Computed values

| crystal | space group | system | functional | formation energy [eV/atom] | measured |
|---|---|---|---|---|---|
| TiMnSb | P4/nmm, no. 129 | - | DFT (r2SCAN) | -0.40 | - |
| In3GaO6 | Ia-3 | - | DFT (r2SCAN) | -1.87 | - |
| ScCu₂As₂ | P3̄m1, no. 164 | - | DFT (r2SCAN) | -0.63 | - |
| Mg₁₄ZnMnO₁₆ | P4/mmm, no. 123 | - | r2SCAN+U | -2.88 | - |
| MgNb2O6 | Pbcn | - | hybrid DFT (HSE06) | -2.83 | formation enthalpy = -2576 kJ/mol, or -2.966 eV/atom (powder, DSC heat of reaction of MgO with Nb2O5) |
| K₂Ni₃F₈ | P2₁/c, no. 14 | - | r2SCAN+U | -2.52 | - |
| La₅Sn₂Sb₂ | Cmce, no. 64 | - | r2SCAN+rVV10 | -1.17 | - |
| SrHfO₃ | R3̄c, no. 167 | - | r2SCAN0 | -3.69 | SrHfO3 (monoclinic): formation enthalpy = -1827 kJ/mol |
| BCl3 | P63/m | - | HSE06+D3 | -1.11 | - |
| ordered Ta₀.₅Nb₀.₅Te₂ | P1, no. 1 | - | r2SCAN+rVV10 | -0.48 | - |
| CoCu₈ | P3̄m1, no. 164 | - | DFT (r2SCAN) | 0.03 | - |
| scheelite-type ScVO4 | I41/a | - | DFT (r2SCAN) | -3.11 | - |
| Ag₂CdSiTe₃Se | Cm, no. 8 | - | DFT (r2SCAN) | -0.27 | - |
| Sc₁₂Co₆Sb | Im3̄, no. 204 | - | DFT (r2SCAN) | -0.29 | - |
| Cr3B2 | P4/mbm | no spin | DFT (r2SCAN) | -0.30 | - |
| TiMn3 | Cm | - | DFT (r2SCAN) | -0.08 | - |
| TaPtSi | Pnma, no. 62 | - | DFT (r2SCAN) | -0.76 | - |
| Si | - | - | r2SCAN+rVV10 | 0.00 | - |
| AgCrO₄ | P1̄, no. 2 | - | r2SCAN+U | -1.14 | - |
| CaMgSi | P4/nmm, no. 129 | - | DFT (r2SCAN) | -0.48 | - |
| Ti₃V | Pmmn, no. 59 | no spin | DFT (r2SCAN) | 0.09 | - |
| Suzuki-type Li₆CoCl₈ | - | - | DFT (r2SCAN) | -1.86 | - |
| Ag₂SiF₆ | C2/m, no. 12 | - | DFT (r2SCAN) | -2.47 | - |
| orthorhombic ZnSiN₂ | - | - | DFT (r2SCAN) | -0.96 | - |